Computed values

Formula	Symmetry	Theory	Remark	Result	expt.
SrBi2O6	P-31m	HSE06	-	calculated minimum direct band gap 2.95 eV	-
Cd4ZnTe5	R3m	r2SCAN+rVV10	-	calculated minimum direct band gap 1.14 eV	Cd0.8Zn0.2Te (alloy, F-43m): optical gap 1.57 eV (300 K, transmission cut-on energy, optical transmission)
TbPO4	P21/c	HSE06	4f levels left out	calculated minimum direct band gap 7.80 eV; calculated E_gap with SO coupling 7.73 eV	-
PbTi2O6	C2/m, no. 12	HSE06	-	calculated minimum direct band gap 2.58 eV	-
Ag3BiSe4	P21/c, no. 14	r2SCANh	-	calculated minimum direct band gap 0.78 eV; crystal density 7.12 g/cm³; decomposition energy (negative if stable) 33 meV/atom	-
CuNbS2	P63mc, no. 186	HSE06	-	calculated minimum direct band gap 1.43 eV; calculated E_gap with SO coupling 0.27 eV	-
Pb2TmSbO6	C2/c	r2SCANh	4f levels left out	calculated minimum direct band gap 3.98 eV; calculated E_gap with SO coupling 3.75 eV	-
chalcopyrite silver gallium selenide	-	r2SCANh	-	calculated minimum direct band gap 1.46 eV; calculated E_gap with SO coupling 1.41 eV; crystal density 5.62 g/cm³; decomposition energy (negative if stable) -54 meV/atom	band gap 1.8 eV, band gap 1.83 eV (chalcopyrite, 300 K), density 5.71 g/cm³ (single crystal)
BaSrTi2O6 (BST50)	I4mm, no. 107	r2SCANh	-	calculated minimum direct band gap 3.11 eV; calculated E_gap with SO coupling 3.11 eV; crystal density 5.60 g/cm³; decomposition energy (negative if stable) 10 meV/atom	Ba0.5Sr0.5TiO3 (alloy, Pm-3m): optical gap 3.96 eV (film); BaSrTi2O6 (alloy, Pm-3m): smallest direct gap 3.96 eV (film, optical transmittance)
Cu2CdSiTeSe3	Cm	HSE06	-	calculated minimum direct band gap 1.38 eV; calculated E_gap with SO coupling 1.26 eV	-
Bi4Si5CO18	Pm, no. 6	HSE06	-	calculated minimum direct band gap 5.04 eV; crystal density 5.61 g/cm³; decomposition energy (negative if stable) 63 meV/atom	-
HoFeO3 (holmium orthoferrite)	Pnma, no. 62	HSE06	4f levels left out	calculated minimum direct band gap 3.65 eV	optical gap 2.07 eV (taking the gap as direct, at room temperature, from a Tauc plot of absorbance, on a polycrystal)